Q: What does DFT-r2SCAN give for Ca2Sc2O5 [C2/m, monoclinic]?
A: The density is 3.46 g cm⁻³, the energy relative to the most stable decomposition products is 48 meV atom⁻¹ and the cohesive energy (E_coh) is 6.47 eV/atom.

Experiment gives K4BeP2 (R-3m) a volume of 32.36 Å³/atom (diffraction).
Task: estimate the DFT-r2SCAN result for K4BeP2 [Fdd2, orthorhombic].
Answer: cell volume per atom 31.3 Å3/atom

Q: What does DFT-r2SCAN give for MoMn3C [P4/mmm]?
A: The cell volume per atom is 13.1 Å3/atom.

Q: What does r2SCAN+rVV10 give for Cs2SrCdI6 [P-3m1, trigonal]?
A: The density is 4.51 g cm⁻³ and the cohesive energy (E_coh) is 2.87 eV/atom.

Q: What does DFT-r2SCAN give for Co5Ga8 [Pm-3m, cubic]?
A: The enthalpy of formation is -0.13 eV/atom.

Task: estimate the DFT-r2SCAN result for Mn4Fe5 [P21/m].
Answer: density 7.28 g cm⁻³, energy relative to the most stable decomposition products 80 meV atom⁻¹, cohesive energy (E_coh) 3.95 eV/atom and electronic density of states at the Fermi level N(EF) 0.60 per eV per atom

Task: estimate the r2SCAN+U result for NdCu3Fe4O12 [Im-3, cubic] (remark: not an altermagnet).
Answer: current spin polarization P (maximized over direction) 0.00 %, largest altermagnetic splitting between spin-up and spin-down bands 0.00 eV and avg. altermagnetic splitting ΔE_avg 0.000 eV

Task: estimate the DFT-r2SCAN result for FeBe3 [Pm-3m, cubic].
Answer: density 4.03 g cm⁻³, energy relative to the most stable decomposition products 12 meV atom⁻¹, cohesive energy (E_coh) 4.18 eV/atom and electronic density of states at the Fermi level N(EF) 0.19 per eV per atom

Task: estimate the DFT-r2SCAN result for Ti5Co8Rh2In5 [I4/mmm, tetragonal].
Answer: computed electronic band gap 0.00 eV

Q: What does r2SCAN+rVV10 give for NaLaAu2As2 [Pnnm]?
A: The cell volume per atom is 22.7 Å3/atom.

Q: What does DFT-r2SCAN give for the (01-11) surface of ZrMnBe2B2 [P-3m1]?
A: The surface energy per unit area is 2.40 J/m².

Task: estimate the DFT-r2SCAN result for MnAl (manganese aluminum) [P42/mmc, tetragonal].
Answer: net spin moment 1.48 Bohr magnetons per atom

Q: What does r2SCAN+rVV10 give for MgMn2Rh2P4 [P21/m]?
A: The largest site-resolved magnetic moment is 3.26 μ_B and the lowest energy among non-FM spin configurations, referenced to FM is -123.6 meV per magnetic atom.

Q: What does DFT-r2SCAN give for Li4Fe3CoAs4 [P-42m, tetragonal]?
A: The density is 4.69 g cm⁻³, the energy relative to the most stable decomposition products is 101 meV atom⁻¹, the cohesive energy (E_coh) is 3.44 eV/atom and the electronic density of states at the Fermi level N(EF) is 0.08 per eV per atom.

Task: estimate the r2SCAN+rVV10 result for CrSeI [P-3m1, trigonal].
Answer: enthalpy of formation -0.69 eV/atom

Q: What does DFT-r2SCAN give for Be2GeO4 [I-42d, tetragonal]?
A: The cell volume per atom is 8.7 Å3/atom.